Computed values

Al1 As4 In5 P1 Sb1 (space group #6) by PET-OMat-S (machine-learned potential) => bulk modulus B 49 GPa
spinel magnesium chromite by MACE-MPA-0 (machine-learned potential) (remark: not the ground state) => bulk modulus B 161 GPa; vs expt.: bulk modulus 189 GPa (spinel)
Ru2CoSn (space group P42/mmc) by SevenNet-l3i5 (machine-learned potential) => bulk modulus B 214 GPa
TaHfC2 (space group P4/mmm) by PET-OMat-S (machine-learned potential) => bulk modulus B 271 GPa
Nb2 O8 V1 W1 (space group #12) by MACE-MPA-0 (machine-learned potential) (remark: not the ground state; doubtful: it relaxed to a cell whose proportions differ from the given one's by over 8%) => bulk modulus B 151 GPa
C3 Mo1 Si2 (space group #156) by PET-OMat-S (machine-learned potential) => bulk modulus B 210 GPa
gallium arsenide (space group #194) by r2SCAN => bulk modulus B 79 GPa; vs expt.: GaAs (F-43m): bulk modulus 75.3 GPa (293 K)
cubic perovskite ScLaO$_3$, on the lattice of ScInO3 by SevenNet-0 (machine-learned potential) => bulk modulus B 161 GPa
AlB2-type scandium diboride by PET-OMAD-S (machine-learned potential) => bulk modulus B 178 GPa; vs expt.: bulk modulus 196 GPa (powder, high-pressure X-ray diffraction)
Bi6 In5 Tl1 (space group #115) by PET-MAD-S 1.6 (machine-learned potential) => bulk modulus B 33 GPa
HfWCN (space group P3m1) by PET-OMAD-S (machine-learned potential) => bulk modulus B 286 GPa
B1 In1 N2 (space group #122) by PET-OMAD-S (machine-learned potential) => bulk modulus B 222 GPa